| compound | space group | experiment | functional | remark | result |
|---|---|---|---|---|---|
| copper(I) tetrabromoaluminate (CuAlBr4) | I-4, #82 | - | PET-OMAD-S+D3(BJ) (machine-learned potential) | - | shear modulus (VRH average) 10.57 GPa; aggregate Young's modulus Y (VRH) 26.63 GPa; single-crystal elastic constant C11 25.67 GPa; single-crystal elastic constant C12 10.90 GPa; single-crystal elastic constant C13 16.46 GPa; single-crystal elastic constant C33 31.27 GPa |
| AuV | P4/mmm, #123 | - | MACE-MPA-0 (machine-learned potential) | - | shear modulus (VRH average) 67.28 GPa; aggregate Young's modulus Y (VRH) 176.9 GPa; single-crystal elastic constant C11 249.2 GPa; single-crystal elastic constant C12 90.04 GPa; single-crystal elastic constant C13 128.3 GPa; single-crystal elastic constant C33 243.9 GPa |
| HfPt2Cu | I4/mmm | - | PET-OMAD-S (machine-learned potential) | - | shear modulus (VRH average) 81.26 GPa; aggregate Young's modulus Y (VRH) 215.8 GPa; single-crystal elastic constant C11 262.2 GPa; single-crystal elastic constant C12 182.2 GPa; single-crystal elastic constant C13 169.5 GPa; single-crystal elastic constant C33 320.1 GPa |
| Rb2H2S | I4/mmm, #139 | - | DFT-PBEsol | - | shear modulus (VRH average) 8.09 GPa; aggregate Young's modulus Y (VRH) 21.17 GPa; single-crystal elastic constant C11 34.44 GPa; single-crystal elastic constant C12 13.70 GPa; single-crystal elastic constant C13 9.70 GPa |
| Hf3Se2S3Te | P1 | - | PET-OMat-S+D3(BJ) (machine-learned potential) | - | shear modulus (VRH average) 25.38 GPa; aggregate Young's modulus Y (VRH) 60.64 GPa; highest Γ-point phonon frequency of the simulation cell 303.4 1/cm; ΔE_mix vs. R3 Hf3Se5Te and R3 Hf3S5Te 0.653 meV atom⁻¹; Poisson's ratio (Hill) 0.195 |
| Rb2AuBr | R-3m | - | SevenNet-l3i5 (machine-learned potential) | - | shear modulus (VRH average) 3.02 GPa; aggregate Young's modulus Y (VRH) 8.27 GPa; single-crystal elastic constant C11 14.87 GPa; single-crystal elastic constant C12 7.27 GPa; single-crystal elastic constant C13 9.55 GPa; single-crystal elastic constant C33 11.77 GPa |
| Ga3InS2Se4 | P1, #1 | - | DFT-PBEsol | - | shear modulus (VRH average) 18.40 GPa; aggregate Young's modulus Y (VRH) 45.74 GPa; highest Γ-point phonon frequency of the simulation cell 375.3 1/cm; ΔE_mix vs. Imm2 Ga2SSe2 and Imm2 In2SSe2 3.170 meV atom⁻¹; Poisson's ratio (Hill) 0.242; isotropic aggregate VP 3.373 km s⁻¹ |
| LiLuS2 | I41/amd | - | PET-OMat-S (machine-learned potential) | - | shear modulus (VRH average) 39.20 GPa; aggregate Young's modulus Y (VRH) 94.15 GPa; single-crystal elastic constant C11 155.6 GPa; single-crystal elastic constant C12 32.17 GPa; single-crystal elastic constant C13 22.78 GPa; single-crystal elastic constant C33 58.66 GPa |
| Sr2CdB2O6 | C2/m | - | DFT-PBEsol | - | shear modulus (VRH average) 40.38 GPa; aggregate Young's modulus Y (VRH) 107.0 GPa; highest Γ-point phonon frequency of the simulation cell 1254 1/cm; Poisson's ratio (Hill) 0.325; isotropic aggregate VP 5.561 km s⁻¹; isotropic aggregate VS 2.835 km s⁻¹ |
| Zn4S2SeTe | Cm | - | PET-OMAD-S (machine-learned potential) | - | shear modulus (VRH average) 29.26 GPa; aggregate Young's modulus Y (VRH) 76.06 GPa; Poisson's ratio (Hill) 0.300; isotropic aggregate VP 4.522 km s⁻¹; isotropic aggregate VS 2.418 km s⁻¹; Debye temperature from elastic constants 286.6 K |
| CdHgSSe | R3m, #160 | - | DFT (LDA) | - | shear modulus (VRH average) 16.27 GPa; aggregate Young's modulus Y (VRH) 44.78 GPa; single-crystal elastic constant C11 88.46 GPa; single-crystal elastic constant C12 49.52 GPa; single-crystal elastic constant C13 43.21 GPa; single-crystal elastic constant C33 92.74 GPa |
| In7As6Sb | R3m | - | PET-OMAD-S+D3(BJ) (machine-learned potential) | - | shear modulus (VRH average) 23.72 GPa; aggregate Young's modulus Y (VRH) 62.44 GPa; single-crystal elastic constant C11 93.40 GPa; single-crystal elastic constant C12 40.19 GPa; single-crystal elastic constant C13 35.29 GPa; single-crystal elastic constant C33 102.0 GPa |
| Pt2Ti2SiGe | P-4m2, #115 | - | DFT (r2SCAN) | - | shear modulus (VRH average) 72.20 GPa; aggregate Young's modulus Y (VRH) 190.3 GPa; highest Γ-point phonon frequency of the simulation cell 360.4 1/cm; ΔE_mix vs. F-43m TiPtGe and F-43m TiPtSi -1.258 meV atom⁻¹; Poisson's ratio (Hill) 0.318; isotropic aggregate VP 5.351 km s⁻¹ |
| Mg2BaP2 | Fddd, #70 | - | DFT-PBEsol | - | shear modulus (VRH average) 18.68 GPa; aggregate Young's modulus Y (VRH) 50.15 GPa; Poisson's ratio (Hill) 0.342; isotropic aggregate VP 4.852 km s⁻¹; isotropic aggregate VS 2.376 km s⁻¹ |
| LuScB2O6 | R-3 | - | DFT (r2SCAN) | - | shear modulus (VRH average) 77.02 GPa; aggregate Young's modulus Y (VRH) 200.3 GPa; highest Γ-point phonon frequency of the simulation cell 1229 1/cm; ΔE_mix vs. R-3c LuBO3 and R-3c ScBO3 -2.123 meV atom⁻¹; Poisson's ratio (Hill) 0.300; isotropic aggregate VP 7.171 km s⁻¹ |
| InGaSSe | Pmn21 | - | PET-MAD-S 1.6 (machine-learned potential) | doubtful: it relaxed to a cell whose proportions differ from the given one's by over 8% | shear modulus (VRH average) 16.57 GPa; aggregate Young's modulus Y (VRH) 39.93 GPa; Poisson's ratio (Hill) 0.205; isotropic aggregate VP 3.009 km s⁻¹; isotropic aggregate VS 1.832 km s⁻¹; Debye temperature from elastic constants 206.4 K |
| Sc4Ca3O9 | R-3, #148 | - | MACE-MPA-0 (machine-learned potential) | - | shear modulus (VRH average) 64.30 GPa; aggregate Young's modulus Y (VRH) 165.6 GPa; single-crystal elastic constant C11 227.4 GPa; single-crystal elastic constant C12 93.69 GPa; single-crystal elastic constant C13 60.05 GPa; single-crystal elastic constant C33 290.9 GPa |
| ZnZr2N | R-3m, #166 | - | PET-MAD-S 1.6 (machine-learned potential) | - | shear modulus (VRH average) 78.39 GPa; aggregate Young's modulus Y (VRH) 190.8 GPa; single-crystal elastic constant C11 264.9 GPa; single-crystal elastic constant C12 59.26 GPa; single-crystal elastic constant C13 71.75 GPa; single-crystal elastic constant C33 128.9 GPa |
| MoNaLiO4 | I-4, #82 | - | SevenNet-0 (machine-learned potential) | - | shear modulus (VRH average) 8.83 GPa; aggregate Young's modulus Y (VRH) 23.90 GPa; single-crystal elastic constant C11 35.30 GPa; single-crystal elastic constant C12 19.34 GPa; single-crystal elastic constant C13 25.00 GPa; single-crystal elastic constant C33 37.70 GPa |
| Pt5Fe | Cmmm, #65 | - | PET-OMat-S (machine-learned potential) | - | shear modulus (VRH average) 72.77 GPa; aggregate Young's modulus Y (VRH) 191.7 GPa; Poisson's ratio (Hill) 0.317; isotropic aggregate VP 3.797 km s⁻¹; isotropic aggregate VS 1.964 km s⁻¹; Debye temperature from elastic constants 264.7 K |
| Sn2Cd2AsSb3 | C2, #5 | - | GAM | - | shear modulus (VRH average) 17.86 GPa; aggregate Young's modulus Y (VRH) 45.20 GPa; Poisson's ratio (Hill) 0.265; isotropic aggregate VP 3.295 km s⁻¹; isotropic aggregate VS 1.862 km s⁻¹; Debye temperature from elastic constants 186.1 K |
| NbSi2C3 | P63mc, #186 | - | MACE-MPA-0 (machine-learned potential) | - | shear modulus (VRH average) 75.66 GPa; aggregate Young's modulus Y (VRH) 194.9 GPa; single-crystal elastic constant C11 279.2 GPa; single-crystal elastic constant C12 104.7 GPa; single-crystal elastic constant C13 88.70 GPa; single-crystal elastic constant C33 257.3 GPa |
| InCa3O | Pm-3m, #221 | - | PET-OMAD-S (machine-learned potential) | - | shear modulus (VRH average) 34.00 GPa; aggregate Young's modulus Y (VRH) 83.83 GPa; single-crystal elastic constant C11 79.01 GPa; single-crystal elastic constant C12 38.88 GPa; single-crystal elastic constant C44 48.41 GPa; Poisson's ratio (Hill) 0.233 |
| AlLa3O | Pm-3m, #221 | - | PET-OMAD-S (machine-learned potential) | - | shear modulus (VRH average) 24.11 GPa; aggregate Young's modulus Y (VRH) 64.11 GPa; single-crystal elastic constant C11 118.0 GPa; single-crystal elastic constant C12 35.01 GPa; single-crystal elastic constant C44 16.50 GPa; Poisson's ratio (Hill) 0.330 |
| rock salt cesium bromide | - | CsBr (CsCl structure, Pm-3m): Poisson's ratio = 0.259 (300 K, Hill average of single-crystal constants, ultrasonic pulse), transverse speed of sound = 1.393 km/s (polycrystal, derived from elastic constants and density, VRH average); CsBr (CsCl type, Pm-3m): longitudinal speed of sound = 2.478 km/s (single crystal, 298 K, Hill average of single-crystal constants, ultrasonic pulse); CsBr (Pm-3m): shear modulus = 8.6 GPa; CsBr (cubic, Pm-3m): Young's modulus = 23 GPa (293 K, polycrystalline average calculated from single-crystal elastic data) | PET-OMAD-S (machine-learned potential) | - | shear modulus (VRH average) 5.51 GPa; aggregate Young's modulus Y (VRH) 14.35 GPa; ΔE relative to the CsCl-type structure -6.53 meV atom⁻¹; Poisson's ratio (Hill) 0.302; isotropic aggregate VP 2.259 km s⁻¹; isotropic aggregate VS 1.204 km s⁻¹ |
| B2Ga2Al3Sb7 | R3m, #160 | - | DFT-PBEsol | - | shear modulus (VRH average) 33.22 GPa; aggregate Young's modulus Y (VRH) 84.17 GPa; single-crystal elastic constant C11 102.2 GPa; single-crystal elastic constant C12 37.45 GPa; single-crystal elastic constant C13 32.53 GPa; single-crystal elastic constant C33 134.6 GPa |
| Hf2SnN | R3m | - | PET-OMat-S (machine-learned potential) | - | shear modulus (VRH average) 77.24 GPa; aggregate Young's modulus Y (VRH) 198.1 GPa; single-crystal elastic constant C11 244.0 GPa; single-crystal elastic constant C12 97.83 GPa; single-crystal elastic constant C13 107.1 GPa; single-crystal elastic constant C33 253.5 GPa |
| RhNaS2 | P-3m1, #164 | - | PET-OMat-S (machine-learned potential) | - | shear modulus (VRH average) 34.32 GPa; aggregate Young's modulus Y (VRH) 88.10 GPa; single-crystal elastic constant C11 143.1 GPa; single-crystal elastic constant C12 51.29 GPa; single-crystal elastic constant C13 37.45 GPa; single-crystal elastic constant C33 90.92 GPa |
| Ru3NbSi2 | P4/mmm, #123 | - | PET-OMat-S (machine-learned potential) | - | shear modulus (VRH average) 85.67 GPa; aggregate Young's modulus Y (VRH) 229.2 GPa; single-crystal elastic constant C11 386.0 GPa; single-crystal elastic constant C12 127.2 GPa; single-crystal elastic constant C13 190.8 GPa; single-crystal elastic constant C33 325.4 GPa |
| rock salt zirconium nitride | - | shear modulus = 153 GPa (rock salt, average shear modulus), Young's modulus = 510 GPa (fcc), C11 = 471 GPa (295 K, neutron scattering), C12 = 88 GPa (rock salt), C44 = 138 GPa (295 K, neutron scattering) | PET-OMAD-S (machine-learned potential) | - | shear modulus (VRH average) 134.1 GPa; aggregate Young's modulus Y (VRH) 339.1 GPa; single-crystal elastic constant C11 530.4 GPa; single-crystal elastic constant C12 94.75 GPa; single-crystal elastic constant C44 95.86 GPa; highest Γ-point phonon frequency of the simulation cell 501.6 1/cm |
| MgLi4N2 | R-3m, #166 | - | PET-OMat-S (machine-learned potential) | - | shear modulus (VRH average) 34.93 GPa; aggregate Young's modulus Y (VRH) 88.16 GPa; single-crystal elastic constant C11 113.5 GPa; single-crystal elastic constant C12 28.74 GPa; single-crystal elastic constant C13 21.95 GPa; single-crystal elastic constant C33 196.4 GPa |
| SnGe3Se2Te2 | Cm, #8 | - | PET-OMat-S (machine-learned potential) | - | shear modulus (VRH average) 18.03 GPa; aggregate Young's modulus Y (VRH) 45.51 GPa; Poisson's ratio (Hill) 0.262; isotropic aggregate VP 3.138 km s⁻¹; isotropic aggregate VS 1.781 km s⁻¹; Debye temperature from elastic constants 195.6 K |